DFT results

hexagonal Ga2SeS (P-6m2)
functional: PBE+D3(BJ)
calculated direct gap Eg,dir: 0.994 eV

tetragonal Pb2ZrTiO6 (P4/mmm)
functional: rSCAN
calculated direct gap Eg,dir: 1.978 eV

Cd5Pb3Te8 (Cm)
functional: PBE
calculated direct gap Eg,dir: 1.171 eV

hexagonal GeTe (P63mc)
functional: r2SCAN
calculated direct gap Eg,dir: 1.313 eV

ScSnSbS4, freestanding sheet
functional: PBEsol
calculated direct gap Eg,dir: 1.005 eV

HfZrO4 (Pc), -1.5% biaxial strain in the (001) plane, other dimensions held
functional: HSE06
calculated direct gap Eg,dir: 5.943 eV

orthorhombic Mg2Zn3O5 (Imm2), +1% [100] uniaxial strain
functional: PBEsol
calculated direct gap Eg,dir: 1.377 eV
expt.: Zn0.6Mg0.4O (alloy, wurtzite, P63mc): optical gap = 4.35 eV (film, 298 K, approximate, excitonic absorption edge, barrier layers, optical transmittance)

rutile TiO2
functional: LDA
calculated direct gap Eg,dir: 1.813 eV
expt.: smallest direct gap = 3.2 eV (rutile)

glaserite-type K3NaSe2O8, -3% [1-100] uniaxial strain
functional: r2SCAN
calculated direct gap Eg,dir: 4.722 eV

cubic ZnCdGa4O8 (F-43m)
functional: HSE06
calculated direct gap Eg,dir: 3.751 eV

In5Ga3N8 (Cmm2)
functional: PBEsol
remark: doubtful: the gap is so narrow that the bands may be crossed or inverted
calculated direct gap Eg,dir: 0.092 eV

monoclinic wolframite ScNbO4
functional: WC
calculated direct gap Eg,dir: 3.503 eV
expt.: band gap = 4.8 eV (monoclinic wolframite-type, powder, UV-vis diffuse reflectance)

orthorhombic ZnAs, +1.2% [010] uniaxial strain
functional: PBE+D3(BJ)
remark: doubtful: the k-points may have missed a band edge, or a crossing of bands
calculated direct gap Eg,dir: 0.540 eV

trigonal CdZnS2 (P3m1)
functional: TPSS
calculated direct gap Eg,dir: 1.519 eV

W3MoO12 (P4), +1% uniaxial strain along [001]
functional: PBE0@PBE
calculated direct gap Eg,dir: 3.016 eV

orthorhombic Ge2SSe (Pmn21)
functional: GW (G0W0@PBE)
calculated direct gap Eg,dir: 1.450 eV
expt.: Ge2SSe (alloy, Pnma): smallest direct gap = 1.38 eV (polarised absorption and photoreflectance)